Calculated properties

Mg3Pd4Tl in Im-3m was studied in r2SCAN, where its ΔE_f equals -0.59 eV per atom.
Within r2SCAN, D022 TaAl3 is found to have a r2SCAN electron-phonon resistivity at 300 K in the lowest-resistivity direction of 23.06 μΩ-cm.
Within r2SCAN+rVV10, RbMgHF2 in P63/mmc is found to have a theoretical density of 3.59 g cm⁻³, a formation energy ΔE_cp relative to the most competing phases of 7 meV per atom and a cohesive energy (E_coh) of 3.86 eV per atom.
Within r2SCAN, YAlC in Cmcm is found to have a theoretical density of 4.32 g cm⁻³, a cohesive energy (E_coh) of 5.62 eV per atom and a density of states at the Fermi energy of 0.123 per eV per atom.
Zn3F7 in Cmmm was studied in r2SCAN+rVV10, where its theoretical density equals 4.34 g cm⁻³, its cohesive energy (E_coh) equals 3.39 eV per atom and its density of states at the Fermi energy equals 0.329 per eV per atom.
Within r2SCAN, PbLaBiO4 in I4mm is found to have a ΔE_f of -2.11 eV per atom.
Within r2SCAN+rVV10, RbAuC4 in P6/mmm is found to have an optical transmission window width above the lowest-energy plasmon of 0.41 eV, a spectral bandwidth of optical hyperbolicity of 1.23 eV, a CIELAB chroma of 10, a lightness L* of 54, an a* value of -10 and a CIELAB b* of -3.
Within linear response in PBEsol, HfZr2N3 in R-3m is found to have an EPC constant λ of 0.53.
NaMgH3 in Pnma was studied in r2SCAN+rVV10, where its average volume per atom equals 10.9 Å³ per atom. In the lab, it shows a volume of 11.39 Å³/atom (diffraction).
K4PdH4Te in P4/mmm was studied in r2SCAN, where its total magnetic moment per atom equals 0.00 μB per atom.
Within r2SCAN, SrPdC3 in P6/mmm is found to have a total magnetic moment per atom of 0.00 μB per atom.
Pd5InS in P4/mmm was studied in r2SCAN, where its r2SCAN electron-phonon resistivity at 300 K in the lowest-resistivity direction equals 33.48 μΩ-cm, its ρ_max/ρ_min over crystal directions in r2SCAN equals 1.37, its phonon-limited resistivity at 77 K from the Ziman formula (r2SCAN) equals 6.46 μΩ-cm, its temperature coefficient of resistivity (TCR) due to electron-phonon scattering at 300 K, calculated with r2SCAN equals 0.36 % per K, its Drude relaxation time at 300 K (r2SCAN) equals 11.6 fs and its intraband plasma energy at the r2SCAN level equals 3.22 eV.
KNO3 in P6322 was studied in r2SCAN, where its total magnetic moment per atom equals 0.00 μB per atom.
Ba2Mn2Sb2O in P63/mmc was studied in r2SCAN+rVV10, averaged at 300 K, where its direction-averaged hole mass equals 0.92 m_0.
SrUO4 in Cmmm (temperature: 300) was studied in Boltzmann equation in PET-OMat, on a structure that the potential relaxed and DFT didn't, where its ratio of coherences' conductivity κ_C to total lattice thermal conductivity at 300 K (Boltzmann equation, machine-learned force field) equals 2 %, its fractional four-phonon scattering rate Γ_4/Γ_tot of heat-carrying phonons at 300 K from the Boltzmann transport equation (BTE) using an ML interatomic potential equals 7 % and its κ-weighted median phonon MFP (MLIP, BTE, 300 K) equals 24.3 nm.
Within r2SCAN, MnFeSi in P-3m1 is found to have a total magnetic moment per atom of 0.40 μB per atom.
Rb2Te2 in Immm was studied in r2SCAN+rVV10, where its total magnetic moment per atom equals 0.00 μB per atom.
Within r2SCAN, NaTiON in Pbcm is found to have a total magnetic moment per atom of 0.00 μB per atom.
NaZnP in P4/nmm was studied in an independent-particle absorption spectrum (r2SCAN+rVV10, shifted to HSE06's gap), where its theoretical maximum solar cell efficiency for a film 100 nm thick equals 6.2 %, its optical birefringence at 589 nm equals 0.228, its 589 nm refractive index equals 3.10 and its calculated absorption onset relative to the band gap equals 0.54 eV.
BaSr3Cu8O16 in Cmmm (temperature: 300, mass of: Ba, mass: 87.6) was studied in Boltzmann equation in r2SCAN, with Ba's mass set to 87.6, where its four-phonon contribution to the total scattering rate of heat-carrying phonons at 300 K with one element's mass modified (BTE, r2SCAN) equals 11 % and its phonon MFP at 50% κ_L accumulation at 300 K from the r2SCAN BTE with the atomic mass of one element modified equals 15.6 nm.
NaAlSi in P4/nmm was studied in r2SCAN, where its electrical resistivity at 300 K equals 138.9 μΩ-cm. Experimentally, it has a resistivity of 900 μΩ cm (anti-PbFCl type, tetragonal, single crystal, in the basal plane, 300 K, four-terminal resistivity).
CaAgP in P-62m was studied in r2SCAN, where its total magnetic moment per atom equals 0.00 μB per atom.
RbBiO3 in Pm-3m was studied in PBEsol, where its electron-phonon-coupling-weighted log-average phonon energy equals 10.8 meV, its London magnetic penetration depth of the defect-free crystal equals 104 nm, its coherence length ξ of the defect-free superconductor equals 16 nm, its superconducting gap anisotropy on the Fermi surface equals 94 % and its λ × mean-squared phonon energy equals 238 meV².
Cs2RbYF6 in Fm-3m was studied in HSE06 (remark: without LO-TO splitting), where its ω_max(Γ) equals 482 cm^-1.